Calculations on B2 ZnY [Pm-3m, no. 221] with PET-MAD-S 1.6 (machine-learned potential) yield a volume of 22.7 Å³ per atom. As measured, ZnY (Pm-3m) has a volume of 22.56 Å³/atom (diffraction).